| compound | space group | case | method | result | experimental value |
|---|---|---|---|---|---|
| Pd2AgCu2In | P-6m2 | at 12 GPa | r2SCAN meta-GGA | calculated band gap 0.0 eV | - |
| YMn2SnSi | I4mm | - | GGA-PBEsol | volume per atom 17 Å³ per atom | - |
| FeMnGe | Pmmn | at 2 GPa | rev-vdW-DF2+SOC | net spin moment 1.6 μB per atom | - |
| hcp Co | - | - | GGA-PBEsol | volume per atom 10 Å³ per atom | volume 11.08 Å³/atom (diffraction) |
| CoAg$_2$SiTe$_4$ | I$\bar{4}$2m | +1.6% isotropic strain within the (001) plane | PET-OMat-S (machine-learned potential) | volume per atom 30 Å³ per atom | - |
| Zn$_4$Pd$_7$NiHf$_4$ | P$\bar{4}$3m | - | GGA-PBEsol | E$_{form}$ -0.6 eV/atom | - |
| GaCrInF$_6$ | C2 | - | AM05 | net spin moment 0.4 μB per atom | - |
| CdFeGe$_2$As$_4$ | I$\bar{4}$ | - | GGA-PBEsol | D(E) averaged from about 0.2 eV below to about 0.2 eV above E$_F$ 0.553 states/eV per atom; spin polarization near the Fermi level -16.48 %; largest on-site spin moment 2.335 Bohr magnetons | - |